Computed values

TiMo [Pm3̄m, no. 221]; PBEsol; density of states at the Fermi level: 1.808 states/eV per atom; average Fermi velocity: 4.276 10⁵ m/s; ΔE relative to Cmmm: 42.24 meV per atom
In₃Ga₂AlP₆ [P3m1, no. 156], ε_biax = +2.4% in the (0001) plane, all other strains zero; HSE06@PBE; theoretical lowest direct bandgap: 1.309 eV
Co4NiSi10 [C2/m]; PBE; lowest zone-center optical phonon frequency (negative if imaginary): 124.3 cm⁻¹
Pb4S3Se [R-3m], -1.5% biaxial strain in the (0001) plane; PBEsol; a-axis lattice constant: 4.145 angstrom; unit cell dimension c: 41.89 angstrom; density: 8.022 g/cc; average distance from each atom to its closest neighbor: 2.952 angstrom; minimum first-shell coordination distance d_min of Se: 3.022 angstrom; distance from Se to its farthest first-shell neighbor: 3.022 angstrom
Zr₃CN [R3c, no. 161], under biaxial strain of +3% in the (0001) plane; PBE; average DOS within approximately ±0.2 eV of the Fermi level: 0.774 states/eV per atom
hexagonal zinc telluride [P6₃mc, no. 186]; PBEsol+D3; elastic stiffness c33: 107.1 GPa; elastic stiffness c44: 19.37 GPa; Voigt-Reuss-Hill Poisson ratio ν_VRH: 0.311; polycrystalline P-wave velocity: 3.815 km/s; v_t (polycrystal): 1.999 km/s; θ_D from elastic constants: 221.9 K [expt.: ZnTe (F-43m): Poisson's ratio = 0.3, longitudinal speed of sound = 3.8 km/s (298 K); ZnTe (phase not stated): Debye temperature = 220 K (calorimetric, T to 0 limit, from fit to heat capacity data)]
palladium silicide [P6₃/mmc, no. 194]; SevenNet-0 (machine-learned potential); cell volume per atom: 14.4 Å3/atom [expt.: Pd2Si (P-62m): volume = 13.94 Å³/atom (diffraction)]
CoPd₃ [P4/mmm, no. 123]; LDA; magnetic moment per atom: 0.65 μB/atom [expt.: CoPd3 (phase not stated): saturation moment per atom = 0.84 μB]
Pb₂SnS₂Se [Imm2, no. 44], under biaxial strain of -3% in the (001) plane; PBEsol; E(ε) − E(0): 17.19 meV per atom; mean in-plane normal stress in the tension-positive convention: -3.657 GPa
AuAg₃ [Cmmm, no. 65], -1.5% strain applied along the [001] axis; LDA; average DOS within approximately ±0.2 eV of the Fermi level: 0.263 states/eV per atom
zirconium titanate [Cmmm, no. 65], sheared by +4.5% between the [100] and [010] axes; PBE; E(ε) − E(0): 2.988 meV per atom; shear stress σ_s: 1.797 GPa
BaSrPb₂O₆ [P4/mmm, no. 123]; PBEsol (remark: doubtful: it includes the strain energy of another functional's geometry); enthalpy of formation: -1.74 eV per atom
SrPbSn₂O₆ [I4̄2m, no. 121], -1% strain applied along the [001] axis; PBE; a-axis lattice constant: 5.774 angstrom; unit cell dimension c: 8.295 angstrom; density: 7.544 g/cc; average distance from each atom to its closest neighbor: 2.189 angstrom; minimum first-shell coordination distance d_min of O: 2.074 angstrom; distance from O to its farthest first-shell neighbor: 2.088 angstrom
rocksalt calcium sulfide, under biaxial strain of -1.2% in the (111) plane; PET-OMat-S (machine-learned potential); E(ε) − E(0): 2.481 meV per atom; mean in-plane normal stress in the tension-positive convention: -1.433 GPa
FeRu [P4/mmm], -1% uniaxial strain along [100]; r²SCAN+rVV10 (remark: doubtful); average DOS within approximately ±0.2 eV of the Fermi level: 1.299 states/eV per atom; average Fermi velocity: 4.549 10⁵ m/s; E(ε) − E(0): 1.882 meV per atom; stress along the uniaxial loading direction (positive for tension): -5.203 GPa
Pb₃Hg₃STe₅ [Pmmm, no. 47]; WC (remark: doubtful); average DOS within approximately ±0.4 eV of the Fermi level: 0.287 states/eV per atom
TaSnSe₄ [P6̄m2, no. 187]; PBE+D3(BJ); average DOS within approximately ±0.2 eV of the Fermi level: 0.521 states/eV per atom; direction-averaged Drude plasma frequency: 2.493 eV; unscreened plasma energy in the basal plane: 2.693 eV; unscreened plasma frequency along c: 2.033 eV; ρ_0λ averaged over transport directions: 26.37 10⁻¹⁶ Ω m²; resistivity–mean free path product in the basal plane: 21.87 10⁻¹⁶ Ω m²
lutetium tantalate [P4̄m2, no. 115]; r2SCAN (remark: doubtful); electron effective mass m*: 0.73 m₀
bunsenite (nickel oxide), under biaxial strain of +2.4% in the (001) plane; SCAN (remark: not the ground state; doubtful); largest single-site spin moment (m_max): 1.704 μB [expt.: unstrained NiO (rock salt, Fm-3m): ordered moment = 2 μB (for Ni)]
wurtzite MgO [P63mc], +2% biaxial strain in the (10-10) plane; PET-OMAD-S (machine-learned potential); lowest zone-center optical phonon frequency (negative if imaginary): 169.6 cm⁻¹
PtPdGeSi [Pm, no. 6]; LDA; average DOS within approximately ±0.2 eV of the Fermi level: 0.246 states/eV per atom
zincblende aluminum antimonide, -2.4% strain applied along the [110] axis; GW (G₀W₀@PBE); theoretical lowest direct bandgap: 2.240 eV [expt.: unstrained AlSb (zincblende, F-43m): smallest direct gap = 2.4 eV]
Ga₂Al₃P₂As₃ [R3m, no. 160], +2% strain applied along the [11̄00] axis; PBEsol; a-axis lattice constant: 4.005 angstrom; unit cell dimension c: 48.19 angstrom; density: 3.824 g/cc; average distance from each atom to its closest neighbor: 2.408 angstrom; minimum first-shell coordination distance d_min of As: 2.437 angstrom; distance from As to its farthest first-shell neighbor: 2.458 angstrom
InScO₃ [P3m1, no. 156]; PBE+D3(BJ); enthalpy of formation: -2.41 eV per atom
InGaS₂ [P6₃mc, no. 186]; vdW-DF-cx; cell volume per atom: 23.9 Å3/atom
PtSeTe [P3m1, no. 156], at 2 GPa; PBE; average DOS within approximately ±0.2 eV of the Fermi level: 0.333 states/eV per atom; average Fermi velocity: 5.317 10⁵ m/s
Ru₃IrO₈ [P2/m, no. 10], sheared by +1.5% between the [100] and [001] axes; PBE; average distance from each atom to its closest neighbor: 1.957 angstrom; minimum first-shell coordination distance d_min of Ir: 1.986 angstrom; distance from Ir to its farthest first-shell neighbor: 2.000 angstrom
MgIr₆Ga₆ [P6/mmm, no. 191], at 4 GPa; LDA; average DOS within approximately ±0.4 eV of the Fermi level: 0.611 states/eV per atom
Pb₅STe₄ [I4/mmm, no. 139]; AM05; orientationally averaged effective hole mass (harmonic average): 0.123 m₀
Sn2ZrHfO6 [Pmm2]; r2SCAN; electron effective mass m*: 0.33 m₀
Hf2SiN4 [I-42d], +2.4% biaxial strain in the (001) plane; PBE0@PBE; theoretical lowest direct bandgap: 3.623 eV
HfZr₃O₈ [C2/m, no. 12]; PBE; theoretical lowest direct bandgap: 3.698 eV